Simulation summary

Within GGA-PBEsol, SrPbTi2O6 (space group P4mm) (remark: without LO-TO splitting) is found to have a highest zone-center phonon frequency of 774 cm⁻¹.

Within GGA-PBEsol, La2Ag3Pd3Al4 (space group #38) (remark: doubtful: it includes the strain energy of another functional's geometry) is found to have a formation energy of -0.60 eV per atom.

Within GGA-PBE, PtPdCo2Ge4 (space group #6) is found to have a density of 9.803 g/cm³, a mean distance to the nearest neighbour of 2.422 Å, a lattice constant a of 5.467 Å, a lattice constant b of 3.568 Å, a lattice constant c of 6.164 Å and a β of the conventional cell of 90.04 °.

ordered Sc0.5Ga0.5N (space group #123) was studied in AM05, where its volume equals 10.4 Å³ per atom.

Within HSE06@PBE, BaSrZr2O6 (space group #38) (+3% isotropic strain within the (001) plane) is found to have a calculated band gap of 4.78 eV.

Within GGA-PBE, MnNi2Zn (space group #47) is found to have a lattice constant a of 2.789 Å, a lattice constant b of 3.186 Å, a lattice constant c of 5.488 Å, a density of 8.092 g/cm³ and a mean distance to the nearest neighbour of 2.520 Å.

Within MACE-MPA-0 (machine-learned potential), thortveitite-type Cd2As2O7 (space group C2/m) (-2.4% uniaxial strain along [001]) is found to have a volume of 14.4 Å³ per atom. As measured, unstrained Cd2As2O7 (C2/m) has a volume of 13.55 Å³/atom (293 K, diffraction).

SrZrO2Te (space group P4/mmm) was studied in GGA-PBE (remark: without LO-TO splitting), where its highest zone-center phonon frequency equals 331 cm⁻¹.